Computed values

Cr4AuGaC2 in P-6m2, (11-20) surface, 5.7 Å film | HSE06 hybrid DFT | DOS within ~0.2 eV of EF 0.250 states/eV per atom | DOS spin polarization near EF 6.36 % | maximum atom-resolved spin moment 2.808 μ_B
Li2H4O2BrI in Pmm2, neutral vacant hydrogen site (site 1 of 2), 40-atom supercell, elemental reference states | DFT (PBEsol) | E_form 2.35 eV
AlSCl in P2_1/m, mercury-on-aluminum substitution, 1 in every 8 substituted | DFT-LDA | theoretical width of the largest electronic gap close to EF 2.681 eV | theoretical energy gap between occupied and unoccupied states 0.000 eV
SiO2 in R-3 | HSE06 hybrid DFT | theoretical width of the largest electronic gap close to EF 7.367 eV | theoretical energy gap between occupied and unoccupied states 7.367 eV [experiment: SiO2 (α-quartz, P3121): band gap = 8.9 eV]
Ti2Pt2S3Se5 in Pm, neutral S vacancy (site 2 of 3), 24-atom cell | HSE06+D3(BJ) | DOS within ~0.4 eV of EF 0.174 states/eV per atom
IrSnSe in P2_1/c | HSE06 hybrid DFT | theoretical width of the largest electronic gap close to EF 0.928 eV | theoretical energy gap between occupied and unoccupied states 0.928 eV
BaSr2Sc2O6 in I4/mmm, (101) surface, 12.0-Å-thick slab | HSE06 hybrid DFT | EA 1.23 eV
hcp Fe in P63/mmc, Sn substituting for Fe, 1 in 36 | r2SCAN meta-GGA | unit-cell parameter a 2.554 angstrom | unit-cell edge length c 4.408 angstrom | average distance from the dopant site to its 12 nearest neighbors 2.679 angstrom | change in cell volume per atom 26.23 %
ordered HfS1.5Se0.5, neutral vacant hafnium site (next to 3 S and 3 Se) in a sheet, 36-atom host supercell | r2SCAN+rVV10 (remark: doubtful) | vacuum work function 6.53 eV
BaAg5Zn2 in Immm, (100) surface, 10.4-Å-thick slab | DFT (PBEsol) | surface energy σ 0.73 J/m2
Na8Cu5O10 in Cm, neutral vacant copper site (site 2 of 3), 46-atom host supercell | r2SCAN meta-GGA | average outward movement of the atoms coordinating the defect site 0.208 angstrom | maximum host-atom displacement 2.220 angstrom
CsZnAs in P-6m2, (11-20) surface, 8.4-Å-thick slab | HSE06 hybrid DFT | average nearest-neighbor distance 2.743 angstrom | film thickness measured between the outermost atomic centers 7.689 angstrom | min. internuclear distance 2.303 angstrom
RhNiCuGa in F-43m, (110) surface, 6.1-Å-thick slab | HSE06 hybrid DFT | theoretical VBM–CBM gap 0.00 eV
Y2ZrO5 in C2/c, nitrogen-on-oxygen substitution (site 3 of 3), 1 in every 20 substituted | DFT (PBEsol) | total spin moment per cell 1 μ_B | maximum atom-resolved spin moment 0.646 μ_B
GdDyV2O8 in I-4m2 | r2SCAN meta-GGA (remark: doubtful) | alloy formation enthalpy from the I41/amd parent compounds GdVO4 and DyVO4 1.455 meV per atom
Cu2Ge3O8 in C2/m | DFT (PBEsol) (remark: not the ground state) | θD from the mean sound velocity 537.6 K
Ca2MnIr4P3 in P-4m2, copper-on-iridium substitution (site 2 of 3), 12.5% Cu substitution | r2SCAN meta-GGA (remark: not the ground state) | DOS within ~0.4 eV of EF 0.493 states/eV per atom | DOS spin polarization near EF -1.45 % | total spin moment per cell 7.551 μ_B | maximum atom-resolved spin moment 3.637 μ_B
Sr2Au3Al6 in P31m, calcium-on-strontium substitution, 1 in every 6 substituted | r2SCAN-L (remark: doubtful: it includes the strain energy of another functional's geometry) | substitutional energy -0.05 eV
Hg2SO4 in P2/c | MACE-MPA-0+D3(BJ) (machine-learned potential) | V/N 17.3 Å^3/atom [experiment: volume = 16.59 Å³/atom (295 K, diffraction)]
Hf2TaIr in P4/mmm, neutral vacant iridium site, 32-atom supercell, elemental reference states | rev-vdW-DF2 (remark: doubtful: it includes the strain energy of another functional's geometry) | E_form 2.38 eV
Au3Al2 in R-3m, neutral Au vacancy (12-fold site), 35-atom cell | r2SCAN meta-GGA | DOS within ~0.4 eV of EF 0.300 states/eV per atom
LaY2Cu in P4/mmm, (110) surface, 9.9 Å film | r2SCAN meta-GGA | DOS within ~0.2 eV of EF 1.151 states/eV per atom
Ir3RhAl4 in I4/mmm | DFT (PBEsol) | DOS within ~0.2 eV of EF 0.292 states/eV per atom | G_VRH 109.5 GPa | isotropic Young's modulus in the Voigt–Reuss–Hill (VRH) scheme 284.8 GPa | stiffness matrix element C11 399.7 GPa | stiffness matrix element C12 131.8 GPa | stiffness matrix element C13 183.8 GPa
Y3Sc2Sb3 in P6_3/mcm, lutetium-on-yttrium substitution, 1 in every 12 substituted | r2SCAN+SOC (remark: doubtful: it includes the strain energy of another functional's geometry) | substitutional energy 0.30 eV